* Ag8LaTe6 [R-3, no. 148]: r2SCAN+rVV10 volumetric mass density 7.47 g/cc, formation energy ΔEcp relative to the most competing phases 44 meV/atom, cohesion energy 3.32 eV/atom, Fermi-level density of states 0.35 per eV per atom
* Ta5Mo3AsSe15 [Cm], (010) surface, slab: large: r2SCAN r²SCAN adsorption energy of H -0.24 eV
* Zr6Mo12O47Te [Cm]: r2SCAN+rVV10 mean atomic volume 16 Å³/atom
* stannite Cu2HgSnTe4: r2SCAN+rVV10 Wulff shape elongation 1, equilibrium crystal shape (ECS) flatness 1.09, fractional area of the dominant set of symmetry-equivalent faces on the Wulff polyhedron 31 %, average surface energy γ_avg of the Wulff particle 0.46 J m-2, nanoparticle formation energy (size 5 nm) -0.058 eV/atom, Wulff shape sphericity Ψ 0.96
* orthorhombic BiNbO4: HSE06 theoretical energy gap 4.3 eV; vs expt.: optical gap = 3.08 eV (at an unstated temperature, by diffuse reflectance, on a polycrystal)
* VMnP [P-62m]: HSE06 theoretical energy gap 0.0 eV
* BaCdHfTe4 [Ama2, no. 40]: HSE06 theoretical lowest direct bandgap 2.73 eV, theoretical SOC-corrected band gap 2.58 eV
* Ge3SSe4 [C2/m, no. 12]: r2SCAN+rVV10 mean atomic volume 27 Å³/atom
* GdS6Sc3 [P63/m, no. 176]: a learned potential, on slabs that it relaxed and DFT didn't weighted surface energy ⟨γ⟩ from the Wulff construction (slabs optimised with an ML potential, not with DFT) 0.89 J m-2, fractional contribution of the dominant facet family to the Wulff surface area, using MLFF-relaxed rather than DFT-relaxed slabs 46 %, flatness of the equilibrium crystal shape from slabs relaxed with a machine-learning potential rather than DFT 1, equilibrium crystal shape (ECS) elongation from MLFF-relaxed slabs without DFT relaxation 1.01, sphericity of the equilibrium crystal shape from slabs relaxed with a machine-learning potential rather than DFT 0.96
* CoIr3Lu4 [Im-3m, no. 229]: r2SCAN heat of formation -0.8 eV/atom
* B8PtTi3W2 [Pmmm, no. 47]: r2SCAN heat of formation -0.8 eV/atom
* O6Ti8Yb(001) [P2/m, no. 10]: r2SCAN surface energy σ 1.1 J m-2
* O3PbPd [R-3, no. 148]: HSE06+D3 net magnetic moment μ 0.0 μB/atom
* Pt4Re(110) [I4/m, no. 87]: r2SCAN work function φ 5.2 eV
* Ba3F48P8Sn [Cm, no. 8]: HSE06+D3 net magnetic moment μ 0.0 μB/atom
* Y2Zn2S5 [C2/c], P on S's site: the study of a defect (r2SCAN, along one configuration coordinate) room-temperature linewidth of the acceptor emission band 0.41 eV, HR factor of the defect 20.9
* AuBi8Ir3(01-12) [R-3, no. 148]: RPBE RPBE-calculated adsorption energy E_ads for OH 0.40 eV, RPBE-calculated adsorption energy E_ads for OOH 3.68 eV, difference in adsorption energies ΔΔE_ads(OH − OOH) at the RPBE level -3.27 eV
* InO14Pb3Ru4 [C2, no. 5], neutral O-site vacancy (V_{O}): r2SCAN total magnetic moment change ΔM upon vacancy formation 0.15 Bohr magnetons
* Mn11NiP23N [P1]: r2SCAN volumetric mass density 4.73 g/cc, cohesion energy 3.78 eV/atom
* MgPtTe(110) [F-43m, no. 216]: r2SCAN+rVV10 work function φ 4.0 eV
* Ir3NiZn4(310) [Im-3m, no. 229]: r2SCAN surface energy σ 2.2 J m-2
* Mo6S5Se3Th [R3, no. 146]: HSE06 theoretical lowest direct bandgap 1.55 eV
* As3CsZn4 [P4/mmm, no. 123]: G0W0 with spin-orbit coupling theoretical energy gap 0.7 eV
* N12Na3Ti8 [P-3m1, no. 164]: r2SCAN net magnetic moment μ 0.0 μB/atom
* OSn2Ti6(10-10) [P-3m1, no. 164]: r2SCAN work function φ 4.2 eV
* Ga4In2N8SnZn [P-4, no. 81], neutral Ga-site vacancy (V_{Ga}), Ga-rich: r2SCAN defect formation enthalpy ΔHf 5.6 eV
* InLaNa2Pb4 [I4/mmm, no. 139]: r2SCAN+rVV10 mean atomic volume 28 Å³/atom
* Cs2NaYBr6 [I4/m]: r2SCAN net magnetic moment μ 0.0 μB/atom
* Re5W3Zr4(10-11) [R-3m, no. 166]: PBEsol surface energy σ 3.1 J m-2
* HgO88Sr7Ta32 [C2, no. 5]: HSE06 theoretical energy gap 5.0 eV
* S2Ta5 [I4/mmm, no. 139]: r2SCAN heat of formation -0.6 eV/atom
* P2SiSr(110) [I-42d, no. 122]: r2SCAN surface energy σ 0.7 J m-2